compound  symmetry  case  method  result  experiment
Rh2O3  R-3c  Ni substituting for Rh, 1 in 16  PBEsol  lattice parameter a 5.105 Å; cell length c 13.80 Å; ⟨dNN⟩ (dopant site, 6-fold coordination) 2.015 Å; volumetric strain based on volume per atom -0.810 %  -
Ag2 Mg3 Te4  No. 215  Sb substitutional on Te (Sb_Te), 1 out of 16  PBEsol  lattice parameter a 6.474 Å; ⟨dNN⟩ (dopant site, 5-fold coordination) 2.764 Å; volumetric strain based on volume per atom -0.214 %  -
Mo1 S6 Ta1 W1  No. 8  -  PBE+D3(BJ)  lattice parameter a 11.95 Å; unit-cell parameter b 3.210 Å; cell length c 9.482 Å; ρ_calc 6.853 g/cm^3; mean nearest-neighbor separation 2.412 Å; β (conventional cell) 119.5 deg  -
Al2 Ge2 La1  No. 164  -  PBE  lattice parameter a 4.347 Å; cell length c 7.001 Å; ρ_calc 4.901 g/cm^3; mean nearest-neighbor separation 2.696 Å; minimum distance between any two atoms 2.584 Å  a = 4.297, c = 7.013 Å (powder, X-ray diffraction)
Mg3Sc  Pm-3m  Cd substituting for Mg, 1 in 24  PBEsol  lattice parameter a 4.471 Å; ⟨dNN⟩ (dopant site, 12-fold coordination) 3.139 Å; volumetric strain based on volume per atom -0.615 %  -
C6 Si5 Sn1  No. 5  -  r²SCAN  lattice parameter a 9.972 Å; unit-cell parameter b 4.471 Å; cell length c 6.316 Å  -
O3 Pb2  No. 14  -  PBE  lattice parameter a 7.697 Å; unit-cell parameter b 5.764 Å; cell length c 7.963 Å; ρ_calc 9.425 g/cm^3; mean nearest-neighbor separation 2.217 Å; β (conventional cell) 112.7 deg  density = 10.05 g/cm³ (298 K)
Co3 Ge2 Si1 Ti3  No. 143  -  PBEsol  lattice parameter a 6.032 Å; cell length c 3.726 Å  -
TiNbSi4  C2  Hf substituting for Ti, 1 in 5  PBEsol  lattice parameter a 3.541 Å; unit-cell parameter b 13.71 Å; cell length c 3.581 Å; ⟨dNN⟩ (dopant site, 10-fold coordination) 2.697 Å; volumetric strain based on volume per atom 1.488 %  -
Cd2 Se1 Te3 Zn2  No. 160  As substitutional on Se (As_Se), 1 out of 4  PBE  lattice parameter a 4.427 Å; cell length c 43.95 Å; ⟨dNN⟩ (dopant site, 4-fold coordination) 2.603 Å; volumetric strain based on volume per atom -0.374 %  -
CsAgO  I4/mmm  Pb substituting for Ag, 8.33% Pb  PBEsol  lattice parameter a 10.27 Å; cell length c 6.096 Å; ⟨dNN⟩ (dopant site, 2-fold coordination) 2.200 Å; volumetric strain based on volume per atom 1.859 %  -
Au1 Ga1 Ge1 Te4  No. 82  -  PBE  lattice parameter a 6.122 Å; cell length c 11.90 Å  -